First-principles data

Calculations on LaPd2Si3 (P6/mmm) (in the unit cell of LaPd2Ga3) with PET-OMat-S (machine-learned potential) (remark: without LO-TO splitting) yield a highest-frequency Γ mode without LO–TO splitting of 275 cm-1. Calculations on CoAl2 (P-3m1) with EAM (force field) (remark: without LO-TO splitting) yield a highest-frequency Γ mode without LO–TO splitting of 341 cm-1. Calculations on MoRh (R-3m) (under biaxial strain of +2% in the (0001) plane, other dimensions fixed) with PET-OMAD-S (machine-learned potential) (remark: without LO-TO splitting) yield a highest-frequency Γ mode without LO–TO splitting of 174 cm-1. With PET-OMat-S (machine-learned potential), we obtain for an isolated sheet of Zn2NBr (remark: without LO-TO splitting) a highest-frequency Γ mode without LO–TO splitting of 580 cm-1. With GGA-PBEsol, we obtain for Li2TaSe2 (P-4m2) (remark: without LO-TO splitting) a highest-frequency Γ mode without LO–TO splitting of 504 cm-1. With PET-MAD-S 1.6 (machine-learned potential), we obtain for In2WO6 (P42/mnm) (+2% biaxial strain in the (001) plane) (remark: without LO-TO splitting) a highest-frequency Γ mode without LO–TO splitting of 823 cm-1. Calculations on Cs2LiInCl4 (P4mm) with PET-OMat-S (machine-learned potential) (remark: without LO-TO splitting) yield a highest-frequency Γ mode without LO–TO splitting of 335 cm-1. Calculations on RuSi2 (Fm-3m) (on the lattice of CoSi2) with GGA-PBE (remark: without LO-TO splitting) yield a highest-frequency Γ mode without LO–TO splitting of 380 cm-1. When Sn (β-Sn, I41/amd) is measured, the highest zone-centre phonon is 126.6 cm⁻¹ (Γ5 mode, zero-pressure value of fit to pressure data, Raman spectroscopy). Calculations on hexagonal diamond Sn with GGA-PBE (remark: without LO-TO splitting) yield a highest-frequency Γ mode without LO–TO splitting of 182 cm-1. With revPBE+D3(BJ), we obtain for CdI2-type SnSe2 (remark: without LO-TO splitting) a highest-frequency Γ mode without LO–TO splitting of 241 cm-1. Calculations on AgBiO2 (R-3m) ((0001) in-plane biaxial strain of +1%) with GGA-PBE (remark: without LO-TO splitting) yield a highest-frequency Γ mode without LO–TO splitting of 520 cm-1. Calculations on NbMoRuCo (Pmmm) with LDA (remark: without LO-TO splitting) yield a highest-frequency Γ mode without LO–TO splitting of 276 cm-1. Calculations on W3Co3Ge2Si (P-62m) with PET-OMat-S (machine-learned potential) (remark: without LO-TO splitting) yield a highest-frequency Γ mode without LO–TO splitting of 392 cm-1. With SevenNet-l3i5+D3(BJ) (machine-learned potential), we obtain for Ga4PN3 (P-43m) (remark: without LO-TO splitting) a highest-frequency Γ mode without LO–TO splitting of 538 cm-1. With PET-OMat-S (machine-learned potential), we obtain for 4H-Cu ([11-20] axis strained by +1.5%, remaining dimensions unchanged) (remark: without LO-TO splitting) a highest-frequency Γ mode without LO–TO splitting of 240 cm-1. With PET-MAD-S 1.6 (machine-learned potential), we obtain for TaNbW2 (Pmmm) (remark: without LO-TO splitting) a highest-frequency Γ mode without LO–TO splitting of 216 cm-1. With PBE+D3(BJ), we obtain for KCuH3 (I4/mcm) (remark: without LO-TO splitting) a highest-frequency Γ mode without LO–TO splitting of 1533 cm-1. Calculations on hexagonal NiSe (under an applied pressure of 7.5 GPa) with GGA-PBEsol (remark: without LO-TO splitting) yield a highest-frequency Γ mode without LO–TO splitting of 263 cm-1. With CHGNet 0.3.0 (machine-learned potential), we obtain for LiMg7 (P-6m2) (+1% biaxial strain in the (0001) plane, other dimensions held) (remark: without LO-TO splitting) a highest-frequency Γ mode without LO–TO splitting of 215 cm-1. Calculations on cubic LaAlO3 (Pm-3m) with GGA-PBEsol (remark: without LO-TO splitting) yield a highest-frequency Γ mode without LO–TO splitting of 683 cm-1. Calculations on Hg4ZnS5 (I-4m2) with PET-MAD-S 1.6 (machine-learned potential) (remark: without LO-TO splitting) yield a highest-frequency Γ mode without LO–TO splitting of 278 cm-1. Calculations on NbN (P6_3mc) with r²SCAN (remark: without LO-TO splitting) yield a highest-frequency Γ mode without LO–TO splitting of 637 cm-1. With GGA-PBE, we obtain for Ti4GaAl3 (Pmmm) (remark: without LO-TO splitting) a highest-frequency Γ mode without LO–TO splitting of 327 cm-1. Calculations on half-Heusler ScPdSb (F-43m) (under biaxial strain of +2.25% in the (110) plane, other dimensions fixed) with GGA-PBEsol (remark: without LO-TO splitting) yield a highest-frequency Γ mode without LO–TO splitting of 203 cm-1. Calculations on RuCuNb2 (P4/mmm) with PET-OMat-S (machine-learned potential) (remark: without LO-TO splitting) yield a highest-frequency Γ mode without LO–TO splitting of 220 cm-1. Calculations on RuAl2 (I4/mmm) with GGA-PBE (remark: without LO-TO splitting) yield a highest-frequency Γ mode without LO–TO splitting of 436 cm-1. With RPBE, we obtain for MgCu2 (Fd-3m) (at 10 GPa) (remark: without LO-TO splitting) a highest-frequency Γ mode without LO–TO splitting of 345 cm-1. Calculations on B2 CoAl (Pm-3m) with GGA-PBEsol (remark: without LO-TO splitting) yield a highest-frequency Γ mode without LO–TO splitting of 342 cm-1. Calculations on TiCoNi2Al4 (Pm) with PET-OMat-S (machine-learned potential) (remark: without LO-TO splitting) yield a highest-frequency Γ mode without LO–TO splitting of 386 cm-1. Measurements on ZnTe (F-43m) find a highest zone-centre phonon of 177 cm⁻¹ (zinc blende, single crystal, 300 K, off-resonance Raman). With Stillinger-Weber (force field), we obtain for sphalerite ZnTe (remark: without LO-TO splitting) a highest-frequency Γ mode without LO–TO splitting of 280 cm-1. With GGA-PBE, we obtain for InGa2AlO6 (Cm) (remark: without LO-TO splitting) a highest-frequency Γ mode without LO–TO splitting of 715 cm-1. With GGA-PBE, we obtain for AgInS2 (R-3m) (remark: without LO-TO splitting) a highest-frequency Γ mode without LO–TO splitting of 252 cm-1.